r2SCAN+D3(BJ) gives Al3F4S4Sc in P3m1 a conduction-band effective mass of 1.01 m₀.
r²SCAN predicts that BeSe2Te2Zn3 in Pmm2 has a volume per atom of 24 A^3/atom.
DD-RSH-CAM predicts that C20H16Cl4Cu4As4 in P-1 has a computed smallest direct gap of 3.060 eV.
r²SCAN gives Cl2Sr in P63/mmc a volume per atom of 25 A^3/atom. In experiments on Cl2Sr (Fm-3m), the volume is 28.30 Å³/atom (diffraction).